DFT results

compound, space group, system, measured, functional, remark, calculated band gap [eV]
Mn2CoPb3, No. 65, -, -, AM05, -, 0.00
AsS2, No. 12, uniaxial strain ∥ [010]: -1%, -, HSE06+D3, -, 1.54
HNiO2, No. 31, -, "HNiO2 (phase not stated): optical gap 1.75 eV (approximate, n-type, charged electrode material, optical absorption)", r2SCAN+rVV10, -, 0.00
RhSn, No. 62, -, -, r²SCAN, -, 0.00
ordered In0.75Al0.25P0.75As0.25, No. 6, using the In3AlP3Sb cell parameters, -, HSE03, -, 1.00
ZnIn2PbAs4, No. 121, -, -, HSE, -, 0.00
Cs4TiVF10, C2/m, on the lattice of Rb4TiVF10, -, N12, -, 0.00
TlNiGaF6, No. 149, -, -, DD-RSH-CAM, -, 8.03
TiTa4Co5, P4/mmm, -, -, HSE, -, 0.00
SrNi2P2, I4/mmm, -1.2% biaxial strain in the (110) plane, "unstrained SrNi2P2 (phase not stated): band gap 0 eV (a metal, no gap)", HSE, -, 0.00
LaY3Ag2, No. 123, uniaxial strain ∥ [110]: +2.4%, -, PBEsol+SOC, -, 0.00
TiNb2AlC3, R3m, -, -, OFR2, -, 0.00
Ag2HgSiS4, No. 31, "-4.5% biaxial strain in (001), no Poisson relaxation", -, GGA-PBEsol, -, 0.72
ordered ZnGeP0.5As1.5, No. 1, uniaxial strain ∥ [100]: +1%, -, GGA-PBEsol, -, 0.00
Y10CdAg, No. 65, -, -, DFT-LDA, -, 0.00
KBe4As3, P4/mmm, -, -, GW (G0W0@HSE06), -, 1.36
VOCl, -, atomically thin sheet, -, DFT-LDA, -, 0.00
ZrCr6Ge6, P6/mmm, -0.75% uniaxial strain along [0001], -, GGA-PBEsol, -, 0.00
VMoO5, No. 85, -, "optical gap 0.9 eV (direct allowed plot, lower of two edges, photoacoustic spectroscopy)", PBEsol+SOC, -, 0.00
Ca2Cu3AlSn4, No. 115, using the Ca2Cu3AlGe4 cell parameters, -, r²SCAN, -, 0.00
MnFe4Pt3, No. 25, using the MnFe4Ni3 cell parameters, -, HSE, doubtful: it relaxed to a cell whose proportions differ from the given one's by over 8%, 0.00
ordered W0.5Mo0.5S0.25Se1.75, No. 156, "biaxial ε_∥ = +0.5%, (0001) plane", -, DFT-LDA, -, 0.44
NbSi7C8, No. 156, -, -, GGA-PBEsol, -, 0.00
RbKHgSb, P-3m1, -, -, WC, -, 0.00
NaTiSe4, No. 14, "+3% biaxial strain in (010), no Poisson relaxation", -, HSE, -, 1.89
orthorhombic CaZrO3, Pnma, at 8 GPa, -, GW (G0W0@HSE06), -, 6.45
V2W4C3N3, P3m1, -, -, r²SCAN, -, 0.00
ordered GeS0.25Se0.75, No. 6, "uniaxial strain ∥ [010]: +2%, transverse dimensions constant", "GeS0.25Se0.75 (alloy, Pnma): band gap 1.27 eV (nanostructure, diffuse reflectance)", PBE0, -, 2.43
CrAl3, No. 139, "uniaxial strain ∥ [001]: +2%, transverse dimensions constant", -, HSE, not the ground state, 0.00
Cd2Ga2Sn3, P-1, -, -, HSE, -, 0.00
FeGa2, No. 70, using the FeAl2 cell parameters, -, HSE, -, 0.62
NaLaIn2I6, R3, -1.5% uniaxial strain along [0001], -, HSE, -, 3.45